{"compound": "Co2NbB4", "space_group": "Immm", "method": "r²SCAN", "spectral reflectance R(λ) at 450 nm [%]": 48, "spectral reflectance R(λ) at 550 nm [%]": 53, "spectral reflectance R(λ) at 633 nm [%]": 57, "spectral reflectance R(λ) at 650 nm [%]": 57}
{"compound": "PtMgP", "space_group": "Pmc2_1", "method": "HSE06", "theoretical E_g^SOC [eV]": 0.00}
{"compound": "AlAu3Ti", "space_group": "Pm-3m", "method": "r²SCAN", "average net Bader charge per Ti atom [e]": 1.55, "average net Bader charge per Au atom [e]": -1.14, "average net Bader charge per Al atom [e]": 1.86}
{"compound": "CaCu2Si2", "space_group": "P4/nmm", "method": "r²SCAN", "volume-specific absorption cross-section σ_abs/V of a small sphere in H₂O (400–700 nm) [μm²/μm³]": 24, "volume-specific absorption cross-section σ_abs/V of a small sphere in H₂O (700–1350 nm) [μm²/μm³]": 6.2}
{"compound": "Zn4Rh5Ta", "space_group": "P4/mmm", "method": "r²SCAN", "occupation n_5d per Ta atom": 3.8, "centre of gravity of the occupied Ta 5d states with respect to the Fermi energy [eV]": -4.01, "occupation n_4d per Rh atom": 8.6, "centre of gravity of the occupied Rh 4d states with respect to the Fermi energy [eV]": -2.56, "occupation n_3d per Zn atom": 10, "centre of gravity of the occupied Zn 3d states with respect to the Fermi energy [eV]": -6.94}
{"compound": "Ni2CeGe2", "space_group": "I4/mmm", "method": "r²SCAN", "hydrostatic bulk modulus [GPa]": 111}
{"compound": "NpHg3Se2Cl6", "space_group": "C2/m", "method": "r2SCAN+U", "avg. Bader vol. (Hg) [Å^3]": 27.2, "avg. Bader vol. (Np) [Å^3]": 18.2, "avg. Bader vol. (Se) [Å^3]": 28.6, "avg. Bader vol. (Cl) [Å^3]": 31.9}
{"compound": "Sc(TeO3)Cl", "space_group": "Pnma", "method": "r²SCAN", "V_zz at the Sc nucleus [×10²¹ V/m²]": -4.91, "EFG asymmetry parameter η at the Sc site": 0.65, "magnitude of the Sc quadrupole coupling constant [MHz]": 26.1, "highest ν_NQR(Sc) [MHz]": 5.35, "V_zz at the Te nucleus [×10²¹ V/m²]": -46.8, "EFG asymmetry parameter η at the Te site": 0.32}
{"compound": "NiCu2O4", "space_group": "C2/m", "method": "r2SCAN+U", "effective electron mass in the b direction [m_e]": 1.0, "effective electron mass in the c direction [m_e]": 1.2, "electron effective mass perpendicular to the bc plane [m_e]": 15}
{"compound": "AgSrAs", "space_group": "P2_1/m", "method": "r²SCAN", "atomic volume [Å3/atom]": 24, "experiment": "AgSrAs (P63/mmc): volume 24.55 Å³/atom (diffraction)"}
{"compound": "CsKSiF6", "space_group": "P312", "method": "r²SCAN", "conduction-band effective mass [m_e]": 0.63}
{"compound": "Rb3Cu8Se6", "space_group": "C2/m", "method": "r²SCAN", "enthalpy of formation [eV atom⁻¹]": -0.6}